First-principles data

crystal, space group, system, experiment, functional, volume per atom [Å^3/atom]
Fe5Si2Te2, P42/m, -, -, r²SCAN, 16.8
AgAu3O8Sc4, R-3m, -, -, r²SCAN, 13.8
Li2V7S8, P-3m1, -, -, r²SCAN, 15.6
Ag7As8CdCuO32Sr7, Cm, -, -, HSE, 15.1
Bi4O4Se3, Amm2, -, -, r²SCAN+rVV10, 19.5
BaInKPtTe4, I4/mcm, -, -, r²SCANh, 33.0
CoMnN2, I-42d, -, -, r²SCAN, 10.3
zirconium(III) nitride, P63/mmc, ISPIN = 1, ZrN (Fm-3m): volume = 11.99 Å³/atom (diffraction), r²SCAN, 12.1
Au4Bi6C9Zr12, P31m, -, -, r²SCAN, 18.7
C3Li4N2, P4/mmm, -, -, r²SCAN, 12.2
ScTi2N2, Immm, -, -, r²SCAN, 12.3
CsLa4InTe4, P2/m, -, -, r²SCAN+rVV10, 37.6
As8Ga32NP23, C222, -, -, r²SCANh, 20.4
Ge2TeZn, P-3m1, -, -, r²SCAN, 26.1
La2GaAlN4, I-4, -, -, r²SCAN, 14.3
C2Lu2SbTa, P63/mmc, -, -, r²SCAN, 16.3
MgSc2Te6Zr, P-31m, -, -, r²SCAN+rVV10, 29.6
NbO4W, P-1, -, -, r²SCAN, 11.4
Cl6Na2V, P-3, -, -, r²SCAN+rVV10, 24.2
Ag12O16P3Ru, F222, -, -, r²SCAN, 13.9
As2CaZn2, P-3m1, -, volume = 21.03 Å³/atom (diffraction), r²SCAN+rVV10, 20.5
MnNi2, Immm, -, -, r²SCAN, 11.4
NiSbAsO6, P312, -, -, HSE, 10.6
C2GaHf2Ta, P-3m1, -, -, r²SCAN, 14.3
Bi4Nb10O36TcW, P-1, -, -, r²SCAN, 12.8
AgScTe2, P-3m1, -, -, r²SCAN+rVV10, 26.1
hexagonal BaAl2O4, P63, -, volume = 14.95 Å³/atom (diffraction), r²SCAN, 14.9
AuCsS2Te, C2/m, -, -, r²SCAN+rVV10, 30.9
Ga6In9K2O24Tl, C2/m, -, -, r²SCAN, 12.5
HfMn3O24Se8, P-1, -, -, HSE, 15.5
Pb3TiO6, Cc, -, -, r²SCAN+rVV10, 15.7
silver monochloride, P63/mmc, -, AgCl (Fm-3m): volume = 21.33 Å³/atom (diffraction), r²SCAN+rVV10, 24.7